Calculations on PtPd2Fe (Fmmm, No. 69) (spins ferromagnetic) with BLYP yield a density of states within about 0.4 eV of the Fermi level of 0.901 states/eV per atom, a spin polarisation near the Fermi level of -28.44 % and a largest spin moment on one atom of 3.200 μB.
With RPBE, we obtain for VHf2TiO8 (P2, No. 3) (on the lattice of TiHf2NbO8) a largest spin moment on one atom of 0.981 μB.
Calculations on a sheet of Pb2Si4As3P3 with DFT (LDA) yield a theoretical band gap of 0.8 eV.
With DFT (LDA), we obtain for Ir3Mo3Ge2Si (P-6, No. 174) a density of states within about 0.2 eV of the Fermi level of 0.897 states/eV per atom.
Calculations on Sb4SeTe5 (P1, No. 1) with PBE+D3(BJ) (remark: doubtful: it relaxed to a cell whose proportions differ from the given one's by over 8%) yield a volume of 31 Å³ per atom.
When CoPt (P4/mmm) is measured, a = 2.691, c = 3.684 Å (diffraction). When CoPt (phase not stated) is measured, the density is 15.74 g/cm³ (annealed, partially ordered). With DFT-PBE, we obtain for L10 CoPt (P4/mmm) (no spin) a lattice constant a of 2.682 Å, a lattice constant c of 3.629 Å, a density of 16.16 g/cm³ and a mean distance to the nearest neighbour of 2.625 Å.
With DFT (r2SCAN), we obtain for Ti2HfSr3O9 (P4/mmm, No. 123) (+1% biaxial strain in the (100) plane) a theoretical smallest direct gap of 2.521 eV.
With DFT-PBEsol, we obtain for SnSiO4 (C2) (-0.75% uniaxial strain along [010]) a lattice constant a of 5.262 Å, a lattice constant b of 9.241 Å, a lattice constant c of 8.930 Å, a density of 3.225 g/cm³, a mean distance to the nearest neighbour of 1.700 Å and a shortest distance from Sn to its first shell of neighbours of 1.917 Å.
Calculations on Pt2GeSi (Pmn21) (at 10 GPa) with TPSS yield a density of states within about 0.2 eV of the Fermi level of 0.223 states/eV per atom.
With PBE+D3(BJ), we obtain for NbFeTe3 (P21/m, No. 11) (spins ferromagnetic) a lattice constant a of 7.328 Å, a lattice constant b of 3.425 Å, a lattice constant c of 10.03 Å, a density of 7.436 g/cm³, a mean distance to the nearest neighbour of 2.647 Å and a β of the conventional cell of 109.4 °.
With hybrid DFT (HSE06), we obtain for RbCsGe2Br6 (P4/mmm, No. 123) a theoretical band gap of 1.3 eV.
Calculations on a sheet of ScGe2SbSe5 (-1.5% biaxial strain in its plane) with DFT-PBEsol (remark: doubtful) yield an ionization potential of 4.6 eV.
In experiments on Al (Fm-3m), the volume is 16.60 Å³/atom (diffraction). With LAK, we obtain for body-centered cubic Al a volume of 16 Å³ per atom.
Calculations on In4N3P (P-43m, No. 215) with PET-OMAD-S (machine-learned potential) yield a bulk modulus of 107 GPa.
Calculations on W4Ti3 (Fmmm, No. 69) with EAM (force field) yield a lowest optical phonon at the zone centre (negative if imaginary) of 22.71 cm⁻¹.
Calculations on RuCoH3 (Cmcm) (on the lattice of ZrCoH3) with DFT-PBE yield a density of states within about 0.2 eV of the Fermi level of 0.655 states/eV per atom, a spin polarisation near the Fermi level of -61.00 % and a largest spin moment on one atom of 1.657 μB.
Calculations on a sheet of AsSbSeTe2 (on the lattice of ScSbSeTe2) with DFT-PBE (remark: without LO-TO splitting) yield a top optical phonon of 185 cm⁻¹.
With DFT-PBEsol, we obtain for Ca2Ge (Fm-3m) a theoretical smallest direct gap of 0.507 eV.
With PBE+D3(BJ), we obtain for ZnMg2Cl6 (C2/m, No. 12) (-1% biaxial strain in the (100) plane) a longest distance from Mg to its first shell of neighbours of 2.500 Å and a strain normal to the (100) plane of 0.558 %.
Calculations on ZrS2O6 (Pa-3) with MACE-MPA-0 (machine-learned potential) (remark: without LO-TO splitting) yield a top optical phonon of 923 cm⁻¹.
With MACE-MPA-0 (machine-learned potential), we obtain for TiZrSr2O6 (P4/mbm, No. 127) a highest zone-centre vibration of the computed cell of 794.7 cm⁻¹ and an energy relative to the I4/m order of -0.473 meV/atom.
With DFT-PBEsol, we obtain for Hf4Co4Si7 (I4/mmm, No. 139) (-1% uniaxial strain along [001]) a volume of 13 Å³ per atom.
With SCAN, we obtain for CdGa2SnO6 (P-6m2) (remark: doubtful: it includes the strain energy of another functional's geometry) an energy of formation of -1.4 eV per atom.
With DFT-PBEsol, we obtain for AlBN2 (P3m1, No. 156) a density of 3.326 g/cm³, a mean distance to the nearest neighbour of 1.641 Å, a lattice constant a of 2.851 Å, a lattice constant c of 4.669 Å and a mean distance from the Al site to its 4 nearest neighbours of 1.824 Å.
Calculations on Ge2Sc2Te5 (P-3m1, No. 164) with HSEsol yield a theoretical band gap of 1.1 eV.
With HSE06@PBE, we obtain for GeSiN2O (Cc, No. 9) (+1.5% biaxial strain in the (010) plane) a theoretical band gap of 5.2 eV.
Calculations on Hg2CuRu (P4/mmm, No. 123) with DFT-PBE yield an energy of formation of 0.4 eV per atom.
With DFT-PBE, we obtain for Si5Ge4Sn (R3m, No. 160) (+0.8% biaxial strain in the (0001) plane) a lattice constant a of 4.051 Å, a lattice constant c of 49.33 Å, a density of 3.906 g/cm³, a mean distance to the nearest neighbour of 2.435 Å, a shortest distance from Si to its first shell of neighbours of 2.368 Å and a longest distance from Si to its first shell of neighbours of 2.463 Å.
With CHGNet 0.3.0 (machine-learned potential), we obtain for TiN (P63/mmc) (-2% uniaxial strain along [11-20]) an energy relative to the unstrained cell of 2.484 meV/atom and a uniaxial stress, positive in tension of -4.641 GPa.
Experiment gives unstrained Si (diamond, Fd-3m) a highest zone-centre phonon of 521 cm⁻¹ (Raman scattering). With spline MEAM (force field), we obtain for Si-XII (-0.5% biaxial strain in the (0001) plane) (remark: doubtful: this method may have relaxed the cell to another structure than the given one; without LO-TO splitting) a top optical phonon of 588 cm⁻¹.
Experiment gives ZnMgO2 (alloy, P63mc) a band gap of 4.5 eV (film). Calculations on ZnMgO2 (P4/mmm, No. 123) with GW (G₀W₀@PBE) yield a theoretical smallest direct gap of 4.978 eV.
Measurements on RuSrO3 (orthorhombic) find a saturation moment per atom of 0.28 μB (low temperature). With DFT-PBE, we obtain for cubic RuSrO3 (Pm-3m, No. 221) a net moment of 0.3 μB per atom.